HfZrGe$_2$O$_8$ (C2/m, #12), uniaxial strain ∥ [010]: +0.5% | DFT (PBE) | hole mass (harmonic mean over directions) 1.731 m_e | energy relative to the unstrained cell 0.251 meV/atom | uniaxial stress, positive in tension 1.582 GPa
matlockite-type BaFCl (P4/nmm, #129), uniaxial strain ∥ [110]: -0.5% | AM05 | hole mass (harmonic mean over directions) 1.605 m_e | energy relative to the unstrained cell 0.131 meV/atom | uniaxial stress, positive in tension -0.246 GPa
cubic perovskite lanthanum aluminum oxide | PBE+D4 (remark: doubtful) | hole mass (harmonic mean over directions) 0.905 m_e
MgCd$_2$ZnS$_4$ (Cm, #8) | TPSS | hole mass (harmonic mean over directions) 0.450 m_e
Cs2Pt3S2Se2 (Fmm2), -1.5% uniaxial strain along [100] | DFT (PBEsol) | hole mass (harmonic mean over directions) 0.999 m_e | energy relative to the unstrained cell 0.779 meV/atom | uniaxial stress, positive in tension -0.588 GPa
Mg3H4O5 (P-3m1), +2.4% uniaxial strain along [1-100], other dimensions held | PBE+D3(BJ) | hole mass (harmonic mean over directions) 1.242 m_e | energy relative to the unstrained cell 2.320 meV/atom | uniaxial stress, positive in tension 4.282 GPa
MgCdPb$_2$O$_4$ (Pm, #6), +5.4% shear deformation between [001] and [010] | DFT (PBE) (remark: doubtful) | hole mass (harmonic mean over directions) 2.707 m_e
HfSi$_6$C$_7$ (R3m, #160) | DFT (PBE) | hole mass (harmonic mean over directions) 0.801 m_e
α-Ga$_4$GeO$_8$, +6.75% shear deformation between [010] and [001] | DFT-LDA | hole mass (harmonic mean over directions) 2.954 m_e
MgBi2TiO6 (R3), +1.6% biaxial strain in the (0001) plane | RPBE (remark: doubtful) | hole mass (harmonic mean over directions) 1.382 m_e
CdZnSc4O8 (F-43m) | vdW-DF-cx | hole mass (harmonic mean over directions) 0.946 m_e
nordenskiöldine (CaB$_2$SnO$_6$), at p = 4 GPa | AM05 (remark: doubtful) | hole mass (harmonic mean over directions) 2.646 m_e
InAl$_2$N$_3$ (Cmc2$_1$, #36) | r2SCAN+rVV10 | hole mass (harmonic mean over directions) 0.759 m_e
Na$_2$Ag$_2$SeTe (P4mm, #99) | PBE+D3 (remark: doubtful: the gap is so narrow that the bands may be inverted) | hole mass (harmonic mean over directions) 0.144 m_e
Mg3SeTe2 (P3m1) | GLLB-SC | hole mass (harmonic mean over directions) 0.549 m_e
CuSe$_2$NbO$_7$ (Cmcm, #63) | PBE+D3(BJ) (remark: doubtful: the gap is so narrow that the bands may be inverted) | hole mass (harmonic mean over directions) 2.275 m_e
pyrophanite (MnTiO3) (R-3), +2% uniaxial strain along [0001] | PBE+U (remark: doubtful) | hole mass (harmonic mean over directions) 2.542 m_e
cubic CsPbBr3 (Pm-3m) | DFT (PBEsol) | hole mass (harmonic mean over directions) 0.137 m_e [expt.: CsPbBr3 (Pnma): hole mass 0.26 m_e (angle-resolved photoelectron spectroscopy)]
Ba$_2$ZrTiO$_6$ (Pmm2, #25) | DFT (PBEsol) (remark: doubtful) | hole mass (harmonic mean over directions) 1.279 m_e
PbHg$_4$S$_5$ (Imm2, #44), ε$_{biax}$ = -1% in the (100) plane | DFT (PBE) | hole mass (harmonic mean over directions) 1.710 m_e | energy relative to the unstrained cell 1.166 meV/atom | mean in-plane stress, positive in tension -0.645 GPa
TiSiC$_2$ (P6$_3$mc, #186), +1.6% biaxial strain in (11$\bar{2}$0), no Poisson relaxation | DFT (PBE) | hole mass (harmonic mean over directions) 1.571 m_e | energy relative to the unstrained cell 7.878 meV/atom | mean in-plane stress, positive in tension 6.564 GPa
rocksalt gallium mononitride | PW91 | hole mass (harmonic mean over directions) 0.632 m_e [expt.: GaN (wurtzite, P63mc): hole mass 0.8 m_e (approximate)]
Zn$_2$Cd$_3$Sn$_3$O$_8$ (C2, #5) | DFT (PBEsol) | hole mass (harmonic mean over directions) 0.751 m_e
CaMgNH (I$\bar{4}$m2, #119) | DFT (r2SCAN) | hole mass (harmonic mean over directions) 1.020 m_e
rosiaite (lead metaantimonate), +2.4% biaxial strain in (10$\bar{1}$0), no Poisson relaxation | DFT (PBEsol) | hole mass (harmonic mean over directions) 0.701 m_e | energy relative to the unstrained cell 11.04 meV/atom | mean in-plane stress, positive in tension 4.755 GPa
GaBO$_2$S (Ima2, #46), +2.4% shear deformation between [010] and [001] | DFT (PBEsol) (remark: doubtful) | hole mass (harmonic mean over directions) 2.996 m_e
BaPbSn2O6 (Pmm2) | MS2 (remark: doubtful) | hole mass (harmonic mean over directions) 1.240 m_e
Zn$_2$InGa$_3$O$_8$ (R$\bar{3}$m, #166) | DFT (r2SCAN) (remark: doubtful) | hole mass (harmonic mean over directions) 1.921 m_e
Ga6Al2P7As (P3m1), +2.25% biaxial strain in the (0001) plane, other dimensions held | DFT (PBEsol) | hole mass (harmonic mean over directions) 0.290 m_e | energy relative to the unstrained cell 12.35 meV/atom | mean in-plane stress, positive in tension 4.232 GPa
YScGaN$_3$ (I4mm, #107) | DFT (PBEsol) (remark: doubtful) | hole mass (harmonic mean over directions) 0.397 m_e
GeSb$_2$S$_4$ (R3m, #160) | DFT-LDA (remark: doubtful: the gap is so narrow that the bands may be inverted) | hole mass (harmonic mean over directions) 0.170 m_e
Zr$_2$TiSiO$_8$ (Cmmm, #65), uniaxial strain ∥ [100]: -3% | DFT (PBE) (remark: doubtful) | hole mass (harmonic mean over directions) 2.034 m_e